At the DFT-PBE level, a (110) slab of Ba2AgSb in Fm-3m, no. 225 (11.6 Å thin film) shows an ionization potential of 2.74 eV.
At the DFT-PBEsol level, PbSi3Ge2Sn2 in Fmm2, no. 42 shows a formation energy of 0.16 eV per atom.
At the DFT-PBEsol level, TiO2 in P3221 shows a volume of 19.7 Å³ per atom. Experiment gives TiO2 (P42/mnm) a volume of 10.40 Å³/atom (diffraction).
According to DFT-r2SCAN, a (110) slab of B2 TiFe (12.4 Å thin film) has a work function of 4.52 eV.
At the DFT-PBEsol level, a (110) slab of HfTaC2 in P4/mmm, no. 123 (4.5 Å thin film) shows a work function of 3.17 eV.
According to DFT-PBEsol, a (100) slab of SnSi2CGe2 in Imm2, no. 44 (7.2 Å thin film) has a work function of 4.78 eV.
At the HSE06@PBE level, a (110) slab of CdHgS2 in Pmn2_1, no. 31 (14.6 Å thin film) shows a calculated band gap of 1.70 eV.
At the DFT-PBE level, the neutral oxygen vacancy (VO) (site 1 of 4) in Mg7ZnO8 in C2/m, no. 12 (32 atoms/cell) shows a mean outward shift of the defect site's first shell of neighbours of 0.013 Å and a largest shift of a host atom of 0.018 Å.
At the rSCAN level, a (11-20) slab of InGaAlAs3 in P3m1, no. 156 (8.2 Å thin film) shows an ionization potential of 5.40 eV.
According to PBE+D3, a (001) slab of BaCO3 in Pnma, no. 62 (4.4 Å thin film) has an ionization potential of 4.45 eV.
At the DFT-r2SCAN level, the neutral silicon vacancy (VSi) in LaNiSi in I4_1md, no. 109 (30 atoms/cell) shows a density of states within about 0.4 eV of the Fermi level of 0.735 states/eV per atom.
At the DFT (LDA) level, a neutral Te vacancy in PdTeSe in P3m1 (27-atom cell) shows a mean outward shift of the defect site's first shell of neighbours of 0.007 Å and a largest shift of a host atom of 0.086 Å.
According to DFT-r2SCAN, Ta2VN3 in P-6, no. 174 has a density of states within about 0.4 eV of the Fermi level of 0.247 states/eV per atom.
At the LDA (VWN) level, a 2D sheet of Sb2Se2Te in R3m, no. 160 (layer count 1) shows a calculated band gap of 0.69 eV.
At the RPBE level, R8 Ge in R-3 shows a density of states within about 0.4 eV of the Fermi level of 0.135 states/eV per atom.
According to DFT-HSE06, a sheet of Bi2Te2Se has a calculated band gap of 1.39 eV.
According to DFT-PBE, a substitutional cadmium impurity at the bismuth site (CdBi) in Laves phase CsBi2 in Fd-3m, no. 227 (sublattice concentration 1/16) (remark: doubtful) has a density of states within about 0.4 eV of the Fermi level of 0.396 states/eV per atom.
According to DFT-r2SCAN, BaAu2 in P6/mmm, no. 191 (remark: doubtful) has a density of states within about 0.2 eV of the Fermi level of 0.284 states/eV per atom.
According to HSE06@PBE, a 2D sheet of Janus SnSSe in P3m1, no. 156 (layer count 1) has a calculated band gap of 1.60 eV. In the lab, SnSSe (alloy, P-3m1) shows a band gap of 1.59 eV (nanostructure, diffuse reflectance).
At the PET-OMat-S (machine-learned potential) level, MnSbS2Br in C2/m, no. 12 shows a formation energy of -0.55 eV per atom.
At the PET-OMat-S+D3(BJ) (machine-learned potential) level, the (0001) surface of beta-Ge3N4 in P63/m (4.6 Å film) shows a surface energy of 2.28 J/m².
According to DFT-PBE, a substitutional bismuth impurity at the zirconium site (BiZr) in Pb2ZrTiO6 in P4mm, no. 99 (sublattice concentration 1/4) (remark: doubtful: it includes the strain energy of another functional's geometry) has a substitution energy of 8.37 eV.
According to DFT (LDA), a substitutional aluminum impurity at the magnesium site (AlMg) in MgZnO2 in P3m1, no. 156 (biaxial ε∥ = -1.5% on (0001), doping level 1/9) (remark: doubtful: it includes the strain energy of another functional's geometry) has a substitution energy of -0.02 eV.
According to DFT (LDA), Sc5InY2N8 in Pm (remark: doubtful: it includes the strain energy of another functional's geometry) has an energy of mixing from Sc3YN4 and In3YN4 in the P21/m structure of 17.35 meV/atom.